First-principles data

(103) Al3Zr surface (I4/mmm, #139), outer planes as cut: Al/Al/Al/Al at depths of 0.0/0.4/0.8/1.2 Å, number 2 by rising energy of 2 such terminations, which differ deeper down, axes: 4.0 × 4.0 × 17.3 Å
functional: RPBE//rev-vdW-DF2
remark: not checked against measurements
vacuum work function: 4.02 eV
experimental value: Al3Zr (phase not stated): work function 3.31 eV (1400 K, approximate)

(110) IrSi surface (Pnma, #62), outer planes as cut: Ir2/Si/Si/Ir2 at depths of 0.0/0.5/0.9/1.4 Å, axes: 5.6 × 3.3 × 6.3 Å
functional: r²SCAN+rVV10//rev-vdW-DF2
remark: not checked against measurements
vacuum work function: 4.90 eV
experimental value: IrSi (Pnma): work function 5.08 eV (photoemission in UHV)

(221) NiSi2 surface, fluorite structure, unreconstructed, terrace ending in a whole Si-Ni-Si layer, vicinal to (111), third lowest-energy edge termination in PBEsol at midway chemical potentials, whose least coordinated atom is Si with 4 neighbours, with 1 more Si atom per period than the crystal and its terraces would have
functional: r²SCAN+rVV10 on rescaled PBEsol geometries
remark: not checked against measurements
vacuum work function: 4.99 eV

(111) Ni2Si surface (Pnma, #62), outer planes as cut: Si/Ni/Ni/Ni at depths of 0.0/0.6/0.7/0.9 Å, axes: 5.0 × 3.7 × 7.0 Å
functional: RPBE//rev-vdW-DF2
remark: not checked against measurements
vacuum work function: 4.72 eV
experimental value: Ni2Si (Pnma): work function 4.9 eV

bare C54-TiSi2(001)
functional: r²SCAN+rVV10
remark: the thin slab distorts; the surface is metastable, as it has a lower form
vacuum work function: 3.84 eV

Mo3Al (Pm-3n), (111) surface, outer planes as cut: Mo3/Al/Mo3/Al at depths of 0.0/0.7/1.4/2.1 Å
functional: rev-vdW-DF2
remark: not checked against measurements
vacuum work function: 4.28 eV

(111) face of TiN with NH filling all positions of the missing next nitrogen layer
functional: PBEsol on r²SCAN+rVV10 geometries
remark: an idealized termination
vacuum work function: 2.54 eV

Cu(100) with Ta on 1/4 of the lattice sites of the first layer
functional: r²SCAN+rVV10
remark: the added element's arrangement is assumed
vacuum work function: 4.32 eV

(10-12) Al3Ni2 surface (P-3m1, #164), outer planes as cut: AlNi/AlNi/Al/AlNi at depths of 0.0/0.5/1.3/2.0 Å, axes: 4.0 × 4.0 × 4.9 Å
functional: r²SCAN+rVV10//rev-vdW-DF2
remark: not checked against measurements
vacuum work function: 4.72 eV

Ru (P63/mmc, #194), decohesion at a (0001) layer of sulfur atoms substituting for ruthenium, 1 S per 4 primitive in-plane unit cells (planar density 3.95 × 10¹⁴ cm⁻²), electrically neutral cell, cleaved between layers initially 2.13 Å apart, S on the relaxed fracture surface
functional: r2SCAN meta-GGA
vacuum work function (of the face with S): 4.55 eV

bare CoSi2(111), ending in a Si-Co-Si trilayer
functional: r²SCAN+rVV10
vacuum work function: 5.33 eV

Co (P63/mmc), (0001) surface, unreconstructed
functional: LDA on rescaled PBEsol geometries
remark: not checked against measurements
vacuum work function: 5.39 eV
experimental value: Co (hcp, P63/mmc): work function 5.1 eV ((0001) face, 300 K, photoemission)